When Ti<sub>2</sub>NbN<sub>3</sub> (space group Immm) is calculated with PET-OMat-S (machine-learned potential), the Hill shear modulus is 139.3 GPa, the modulus of elasticity (Hill average) is 358.5 GPa, the Poisson's ratio (Hill) is 0.286, the polycrystalline P-wave velocity is 8.585 km/s, the v<sub>t</sub> (polycrystal) is 4.697 km/s and the Debye characteristic temperature from elastic data is 721.2 K. When a neutral phosphorus vacancy in Mg<sub>4</sub>P<sub>2</sub>Se (space group P4/mmm) (28-atom cell, chemical potentials of the pure elements) is calculated with DFT (PBE), the formation energy E<sub>f</sub> is 0.14 eV. We ran PBEsol+D3(BJ) on a (100) thin film of LaGaO<sub>3</sub> (thickness of about 8 Å, with substitution of the outermost O by Se) and found that its EA is 4.87 eV. When a (100) slab of TiO<sub>2</sub>(B) (space group C2/m) (11.7 Å slab) is calculated with LAK (remark: doubtful: it includes the strain energy of another functional's geometry), the surface energy γ is 0.98 J/m². Experimentally, TiO2 (rutile, P42/mnm) has a mean surface energy of 2.2 J/m² (calorimetry). We ran AM05 on a neutral copper vacancy in Mg<sub>3</sub>CuO<sub>4</sub> (space group Pm-3m) (32 atoms/cell) and found that its density of states within about 0.4 eV of the Fermi energy is 0.162 states/eV per atom. When RuCoAl (space group I4mm) is calculated with MACE-MPA-0 (machine-learned potential), the wavenumber of the lowest-lying optical phonon at the Brillouin zone centre (negative if imaginary) is 146.4 1/cm. We ran r2SCAN meta-GGA on a (100) slab of Ni<sub>2</sub>CuSn (space group Ama2) (8.5 Å slab) and found that its workfunction is 4.74 eV. When an aluminum substitutional on tin in Ba<sub>2</sub>ZrSnO<sub>6</sub> (space group Fm-3m) (substituted fraction x = 1/4) is calculated with DFT (PBEsol) (remark: doubtful), the net spin magnetisation per cell is 0.310 μ_B and the highest spin moment of any atom is 0.021 μ_B. When a (010) slab of GeSiO<sub>4</sub> (space group Cmmm) (15.3 Å slab) is calculated with DFT (PBEsol), the surface energy γ is 1.17 J/m². We ran DFT (PBE) on a neutral titanium vacancy (site 1 of 3) in Ti<sub>4</sub>Mo<sub>4</sub>C<sub>5</sub> (space group Cm) (26 atoms/cell) and found that its density of states within about 0.4 eV of the Fermi energy is 0.557 states/eV per atom. We ran r2SCAN meta-GGA on ThHg<sub>2</sub> (space group P6<sub>3</sub>/mmc) and found that its density of states within about 0.4 eV of the Fermi energy is 0.424 states/eV per atom. When ZrNCl (space group R-3m) is calculated with PBE+D3(BJ), the computed E<sub>g</sub> is 1.76 eV. As measured, it has a band gap of 2.5 eV. We ran r2SCAN+rVV10 on a neutral Sb vacancy (site 2 of 2) in GeSb2Te4 (space group R3m) (28-atom cell, from the pure elements) and found that its formation energy E<sub>f</sub> is 0.78 eV. We ran DFT (PBEsol) on the (11-20) surface of AsP (space group R3m) (5.4 Å film) and found that its surface energy γ is 0.65 J/m². When AuInTe<sub>2</sub> (space group P3m1) is calculated with vdW-DF2 (remark: doubtful), the density of states within about 0.4 eV of the Fermi energy is 0.247 states/eV per atom. We ran r2SCAN meta-GGA on HfSnS<sub>4</sub> (space group Imma) and found that its volume is 23.5 Å³/atom.